First-principles data

With PET-OMat-S (machine-learned potential), we obtain for HfSnO₄ in Cmmm, orthorhombic (+0.8% equibiaxial strain in (100)) a cell volume per atom of 13 Å^3/atom. Calculations on TiSi in Cmmm (-1.6% biaxial strain in the (010) plane) with DFT-PBE yield a density of states within about 0.2 eV of the Fermi energy of 0.597 states/eV per atom, an energy difference ΔE with respect to the unstrained lattice of 4.896 meV atom⁻¹ and a mean in-plane stress (negative in compression) of -3.428 GPa. Calculations on DyAuSn in P63mc with DFT-PBEsol yield an E_f of -0.9 eV atom⁻¹. Calculations on cubic Laves phase ZrZn₂ with DFT-PBE yield an E_f of -0.3 eV atom⁻¹. In the lab, it shows a formation enthalpy of -148 kJ/mol (298 K). With GW (G₀W₀@PBE), we obtain for cubic PbTiO3 in Pm-3m (at 2.5 GPa) a calculated E_gap of 2.8 eV. With DFT-PBE, we obtain for TiCoSi in Pnma, orthorhombic (uniaxial strain ε = -3% along [010]) (remark: doubtful: the average over energy may be far from the value at the Fermi level itself, and can even change the other way) a density of states within about 0.4 eV of the Fermi energy of 0.798 states/eV per atom. With PET-OMat-S (machine-learned potential), we obtain for body-centered tetragonal indium a C11 of 55.65 GPa, a C12 of 17.87 GPa, a C13 of 31.13 GPa, a C33 of 48.41 GPa and a C44 of 22.05 GPa. In experiments on it, the C11 is 44.5 GPa (single crystal, 293 K), the C12 is 40.1 GPa (body-centered tetragonal, single crystal, 298 K, adiabatic), the C13 is 41.51 GPa (bct, single crystal, 300 K), the C33 is 44.9 GPa (tetragonal, single crystal) and the C44 is 6.52 GPa (tetragonal, single crystal). Calculations on GeInSbS4 in I-4m2 with PET-OMAD-S (machine-learned potential) yield an E_f of -0.3 eV atom⁻¹. With DFT-PBE, we obtain for BaMgC₂O₆ in R-3m, rhombohedral (+2.25% equibiaxial strain in (10-10)) a wavenumber of the lowest-lying optical phonon at the Brillouin zone centre (negative if imaginary) of -95.63 cm^-1, an average high-frequency dielectric constant of 2.743 and a zero-frequency electronic refractive index (directional average) of 1.656. Experiment gives unstrained BaMgC2O6 (R-3m) a refractive index of 1.694 (at 589 nm, in the basal plane, 298 K, immersion). Calculations on an atomically thin sheet of NbMoSe₄ (biaxial strain ε_∥ = +1.5%) with MACE-MPA-0 (machine-learned potential) yield an energy difference ΔE with respect to the unstrained lattice of 4.320 meV atom⁻¹ and an average in-plane stress (tensile positive) of 1.379 N/m. With r2SCAN+D3(BJ), we obtain for GdP (gadolinium phosphide) in Fm-3m, cubic a density of states within about 0.2 eV of the Fermi energy of 0.063 states/eV per atom, a spin polarization near E_F of 68.96 % and a highest spin magnetic moment among all atomic sites of 6.787 μ_B. With DFT-PBEsol, we obtain for Co₃Ir in P4/mmm, tetragonal a mass per unit volume of 13.49 g/cm3, a nearest-neighbor distance averaged over all atoms of 2.467 Å, an a of 2.574 Å and an average Ir-site bond length (12 nearest neighbors) of 2.571 Å. Calculations on ordered Hg₂SnS₂.₅Te₀.₅ in P3m1, trigonal (0.5 GPa) with DFT-r2SCAN yield a density of states within about 0.4 eV of the Fermi energy of 0.234 states/eV per atom. Calculations on Tl₃AsS₃ in R3m, rhombohedral with MACE-MPA-0 (machine-learned potential) yield a cell volume per atom of 29 Å^3/atom. In the lab, it shows a volume of 26.41 Å³/atom (diffraction). With DFT-PBEsol, we obtain for Fe₂PtPdNi₄ in Pmmm, orthorhombic an E_f of -0.1 eV atom⁻¹. With DFT-PBEsol, we obtain for CoAlCu₂ in P4mm, tetragonal a cell volume per atom of 12 Å^3/atom. With DFT-PBE, we obtain for Ti2Ta2Co2C in I-4m2 an E_f of -0.5 eV atom⁻¹. With DFT-PBEsol, we obtain for NiAl₃ (nickel trialuminide) in R-3m, rhombohedral an a of 2.817 Å, a c-axis length of 24.82 Å, a mass per unit volume of 4.080 g/cm3 and a nearest-neighbor distance averaged over all atoms of 2.536 Å. As measured, NiAl3 (ε, Pnma) has a density of 3.95 g/cm³. Calculations on LaSc in P4/mmm, tetragonal with optB88-vdW yield a cell volume per atom of 31 Å^3/atom. With PBE+D3(BJ), we obtain for B1 silver chloride (-3% equibiaxial strain in (111)) a cell volume per atom of 21 Å^3/atom. When unstrained AgCl (Fm-3m) is measured, the volume is 21.33 Å³/atom (diffraction). Calculations on B2 AlRu with SCAN yield an E_f of -0.8 eV atom⁻¹. In the lab, it shows a formation enthalpy of -120 kJ/mol. With vdW-DF-cx, we obtain for NiFe in Pm-3m, cubic a density of states within about 0.2 eV of the Fermi energy of 1.574 states/eV per atom, a mean Fermi speed of 2.378 10⁵ m/s, a spin polarization near E_F of -82.85 % and a highest spin magnetic moment among all atomic sites of 2.670 μ_B. When Fe0.5Ni0.5 (alloy, Fm-3m) is measured, the ordered moment is 2.54 μB (single crystal, for Fe, 300 K, disordered, neutron scattering). Calculations on Cd2TiSnO6 in R3 (-1% biaxial strain in the (0001) plane) with PET-OMAD-S (machine-learned potential) yield a cell volume per atom of 12 Å^3/atom. With PET-OMAD-S (machine-learned potential), we obtain for WNb₂C₃ in P-3m1, trigonal (-2% equibiaxial strain in (0001)) an energy difference ΔE with respect to the unstrained lattice of 10.45 meV atom⁻¹ and a mean in-plane stress (negative in compression) of -8.043 GPa. Calculations on antiperovskite Ca3SnO in Pm-3m (on the lattice of Ca3PbO) with DFT-r2SCAN yield a nearest-neighbor distance averaged over all atoms of 2.624 Å and an average Sn-site bond length (12 nearest neighbors) of 3.427 Å. Calculations on PbSi₅C₅Sn in Cm, monoclinic (constrained to the GeSi₅C₅Sn lattice) with DFT-PBEsol yield a density of states within about 0.4 eV of the Fermi energy of 0.185 states/eV per atom. Calculations on WZ indium phosphide with SevenNet-0 (machine-learned potential) yield a cell volume per atom of 26 Å^3/atom. In the lab, InP (F-43m) shows a volume of 25.03 Å³/atom (diffraction). With CHGNet 0.3.0 (machine-learned potential), we obtain for FeNi₂O₃ in P-3m1, trigonal (remark: without LO-TO splitting) a highest phonon wavenumber at q = 0 (without LO–TO splitting) of 379 cm^-1. With DFT-PBE, we obtain for GeSSe in C2, monoclinic (ordered C2 structure) an average electron effective mass of 0.61 m₀. Calculations on defect chalcopyrite cadmium indium selenide (+3.6% equibiaxial strain in (100)) with PET-OMAD-S (machine-learned potential) yield an energy difference ΔE with respect to the unstrained lattice of 7.727 meV atom⁻¹ and a mean in-plane stress (negative in compression) of 1.151 GPa. Calculations on an atomically thin sheet of SnS₂ (tin disulfide) with HSE06@PBE yield a calculated E_gap of 2.4 eV. Calculations on KScPb2Se6 in Amm2 with DFT-PBEsol yield a density of states within about 0.2 eV of the Fermi energy of 0.196 states/eV per atom.